C10H8I2N2Pt [C2/c] by r²SCAN+D3(BJ) (remark: doubtful) → effective mass of electrons 2.87 m₀
Ni2Co3Ir [Amm2] by HSE12s (remark: doubtful: the cell isn't fully relaxed) → average volume per atom 13.2 A^3/atom
ordered Al0.5Ga0.5S [Cm] by HLE17 (remark: doubtful) → effective mass of electrons 0.63 m₀
PtCsFrH2 [P4/nmm] by LAK (remark: doubtful: it includes the strain energy of another functional's geometry) → energy relative to the ordered P4/mmm structure -0.749 meV per atom
InCuCoSb [P2/m], under uniaxial strain of +1.6% in the [010] direction by WC → computed Eg 0.00 eV
SnCr3 [Pm-3n] by r2SCAN → ΔEf 0.50 eV per atom
Sc3SiS2 [Immm] by mBEEF → computed Eg 0.00 eV
Al3Ag4 [I4mm], -1.2% equibiaxial strain in (001) by PBEsol → average volume per atom 16.2 A^3/atom
Zn2MnBa2As2O2 [I4/mmm], AFM, alternating (001) planes by PBEsol → lattice parameter a 4.177 angstrom, unit-cell parameter c 19.04 angstrom, calculated density 6.419 g cm⁻³, average nearest-neighbour interatomic distance 2.438 angstrom; vs measured: Zn2MnBa2As2O2 (I4/mmm): a = 4.234 Å
CoZr6Se2 [P-62m] by r2SCAN → average volume per atom 19.3 A^3/atom
C14H8Se2 [P2_1/c], +2% equibiaxial strain in (100) by rVV10 → effective mass of electrons 2.15 m₀
Sn3Pd [Pmmn], +1% equibiaxial strain in (001) by PBEsol (remark: doubtful: the k-mesh, or the interpolation on it, may be too coarse) → average DOS within approximately ±0.2 eV of the Fermi level 0.439 states/eV per atom
NiCo8Ru2 [C2/m] by PBEsol → magnetic moment 0.97 μ_B/atom
TiSHCl [R3m] by r²SCAN+D3(BJ) → E_onset (α = 10 μm⁻¹) 1.702 eV, R(589 nm) 27.03 %, refractive index n (λ = 589 nm) 3.086, imaginary refractive index (589 nm) 0.469, refractive index n (λ = 193 nm) 1.557, imaginary refractive index (193 nm) 1.540
C5H9NO6S [P-1], under uniaxial strain of -1.5% in the [001] direction by rVV10 → average volume per atom 9.5 A^3/atom; vs measured: unstrained C5H9NO6S (P-1): volume = 10.08 Å³/atom (295 K, diffraction)
TaRb3SeTe3 [Cm], Cm site ordering, fraction of unlike pairs = 47% by r2SCAN → effective mass of electrons 1.00 m₀